According to PET-OMat (a learned potential that was trained on PBE), at its own relaxed structure and not DFT's, barium sulfate in Pnma, no. 62 has a ΔEf of -2.24 eV/atom. In the lab, BaSO4 (Pnma) shows a formation enthalpy of -2.5448 eV/atom (298 K). According to BLYP, sodium metaborate in R-3c, no. 167 has a ΔEf of -2.39 eV/atom. In the lab, it shows a formation enthalpy of -2.531 eV/atom (298 K). According to r²SCAN-L, alpha-diplatinum silicide has a ΔEf of -0.64 eV/atom. In experiments on Pt2Si (I4/mmm), the formation enthalpy is -190 kJ/mol (298.15 K, calorimetry). At the vdW-DF-cx level, lutetium monosilicide in Cmcm, no. 63 shows a ΔEf of -0.85 eV/atom.